Simulation summary

WC predicts that the (10-10) surface of wurtzite ZnTe in P63mc (11.3 Å film) has a VBM depth below vacuum of 5.27 eV. Experimentally, ZnTe (phase not stated) has an ionisation energy of 5.76 eV (photothreshold).

GGA-PBE gives the (100) surface of rutile TiO2 in P42/mnm (4.6 Å film) a VBM depth below vacuum of 8.03 eV. Experimentally, TiO2 (P42/mnm) has an ionisation energy of 8.2 eV ((110) face).

GGA-PBEsol predicts that the (110) surface of S4 Sn1 Ti1 in Imma (12.5 Å film) has a VBM depth below vacuum of 6.02 eV.

HSE06 hybrid DFT gives the (11-20) surface of TiSi3C4 in P3m1 (4.7 Å film) (remark: doubtful: the step to a band edge, which was taken from another method's bands, may not hold here) a VBM depth below vacuum of 5.06 eV.

r2SCAN+rVV10 gives the (110) surface of β-thorium chloride (11.9 Å film) a VBM depth below vacuum of 8.52 eV.

DFT-LDA gives the (11-20) surface of indium gallium zinc oxide (InGaZnO₄) in R3m (5.0 Å film) a VBM depth below vacuum of 6.19 eV.

HSE06@PBE predicts that a 2D sheet of S1 Se1 W1 in R3m (3 layers) (remark: doubtful) has a VBM depth below vacuum of 5.79 eV.

r2SCAN meta-GGA gives the (11-20) surface of CaCd2P2 in P-3m1 (6.4 Å film) a VBM depth below vacuum of 4.62 eV.

GGA-PBE predicts that the (11-20) surface of Al1 Ga1 P2 in P3m1 (7.6 Å film) has a VBM depth below vacuum of 5.80 eV.

DFT-LDA gives a 2D sheet of α-germanium(II) selenide in Pnma (2 layers) a VBM depth below vacuum of 4.78 eV. When GeSe (orthorhombic (GeS-type, Pnma)) is measured, the ionisation energy is 5.47 eV (photoemission).

PBE+D3(BJ) gives the (001) surface of barium carbonate (BaCO₃) in Pnma (8.9 Å film) a VBM depth below vacuum of 3.96 eV.

GGA-PBEsol gives a neutral vacancy on the tellurium sublattice (V(Te)) (site 6 of 6) in a sheet of Bi1 Sb3 Te6 (20-atom cell) (remark: doubtful) a VBM depth below vacuum of 4.66 eV.

DFT-LDA predicts that a sheet of 3R-MoSe2 in R3m (1 layer) has a VBM depth below vacuum of 5.44 eV.

GGA-PBE gives the (100) surface of Nb1 O4 Ti1 in P-42₁m (9.5 Å film) a VBM depth below vacuum of 4.78 eV.

GGA-PBE gives the (11-20) surface of cadmium tin diphosphide (CdSnP₂) in R3m (4.2 Å film) a VBM depth below vacuum of 5.53 eV.

GGA-PBE predicts that the (100) surface of HfTiO4 in I-4m2 (3.9 Å film) has a VBM depth below vacuum of 7.22 eV.

DFT-LDA gives a 2D sheet of Ca1 I6 Mg2 in C2/m (1 layer) a VBM depth below vacuum of 6.82 eV.

GGA-PBEsol gives a 2D sheet of Hf1 S4 Sn1 in C2/m (1 layer) a VBM depth below vacuum of 6.39 eV.

HSE06 hybrid DFT predicts that the (110) surface of In1 N2 Sc1 in P4/mmm (11.3 Å film) has a VBM depth below vacuum of 4.12 eV.

GGA-PBEsol predicts that the (11-20) surface of As1 In3 P2 in P3m1 (8.4 Å film) has a VBM depth below vacuum of 5.12 eV.

GGA-PBE gives the (11-20) surface of Pb1 S1 Se1 Sn1 in R3m (6.4 Å film) a VBM depth below vacuum of 4.38 eV.

revPBE predicts that the (010) surface of Li2 O2 Pd1 in Immm (7.6 Å film) has a VBM depth below vacuum of 3.80 eV.

GGA-PBEsol gives the (010) surface of Al1 Ga2 N3 in Imm2 (14.2 Å film) a VBM depth below vacuum of 5.94 eV.

PBE+D3(BJ) gives a 2D sheet of Hf1 Pt1 S1 Se3 in Cm (2 layers) (remark: doubtful) a VBM depth below vacuum of 5.31 eV.

r2SCAN meta-GGA predicts that the (100) surface of Co1 Cu1 Ni1 Ru1 in I-4m2 (3.6 Å film) has a VBM depth below vacuum of 4.75 eV.

HSE06 hybrid DFT gives a 2D sheet of Bi1 Ge1 Sb1 Te4 in C2/m (2 layers) a VBM depth below vacuum of 4.87 eV.

PBE0@PBE predicts that the (11-20) surface of CuPt-ordered InGaP₂ (6.0 Å film) has a VBM depth below vacuum of 6.06 eV.

r2SCAN meta-GGA predicts that the (110) surface of chalcopyrite cadmium germanium diarsenide in I-42d (8.4 Å film) has a VBM depth below vacuum of 5.18 eV.

optB86b-vdW gives a 2D sheet of S1 Se1 Sn1 in P6₃mc (1 layer) (remark: doubtful) a VBM depth below vacuum of 6.43 eV.

rev-vdW-DF2 predicts that a 2D sheet of Br6 Cd1 Ni2 in C2/m (2 layers) has a VBM depth below vacuum of 6.29 eV.

DFT-LDA predicts that a 2D sheet of beta-zirconium nitride bromide (2 layers) has a VBM depth below vacuum of 6.42 eV.

GGA-PBEsol predicts that the (001) surface of Ruddlesden-Popper dibarium stannate (6.6 Å film) has a VBM depth below vacuum of 3.67 eV.